Calculated properties

crystal & symmetry & system & functional & result & expt. \\
\hline
IrTi₄Zr & No. 12 & (100) surface, film thickness 4.0 Å & HSE03 & electron work function 3.77 eV & - \\
In2AlN3 & P-3m1 & (10-10) surface, 13.6 Å film & PBEsol & surface energy per unit area 2.09 J/m2 & - \\
AlGa₂BAs₄ & No. 8 & (010) surface, film thickness 9.6 Å & optPBE-vdW & calculated bandgap 0.70 eV & - \\
Fe4Pt3Pd & P4/mmm & - & PBEsol & density of states within about 0.4 eV of the Fermi energy 0.767 states/eV per atom; spin polarization near E_F -34.60 %; max. atomic spin moment m_s 2.923 μB & - \\
braggite Pt₃PdS₄ & - & neutral V_{S}, 32-atom supercell, elemental reference states & PBEsol & energy of formation 3.67 eV & - \\
RbSnCl2I & P21/m & (110) surface, 9.2 Å film & PET-MAD-S 1.6 (machine-learned potential) & surface energy per unit area 0.09 J/m2 & - \\
MgCa₂BaSi₂O₈ & No. 147 & - & optPBE-vdW & V/N 12.7 A^3/atom & volume 12.38 Å³/atom (diffraction) \\
RbCrSe2 & R3m & (11-20) surface, 3.8 Å film & PBEsol & electron work function 3.34 eV & - \\
MnS & Cmc21 & Cl substituting for S, 1 in 16 & PBEsol & substitution energy 0.86 eV & - \\
Hf3TaNb2C6 & C2/m & (010) surface, 9.6 Å film & PBEsol & density of states within about 0.2 eV of the Fermi energy 0.349 states/eV per atom & - \\
delafossite copper aluminum dioxide & No. 166 & (112̄0) surface, film thickness 7.1 Å & HSE06 & surface energy per unit area 1.36 J/m2 & - \\
yttrium tetraboride & No. 127 & - & PBEsol & density of states within about 0.4 eV of the Fermi energy 0.112 states/eV per atom & - \\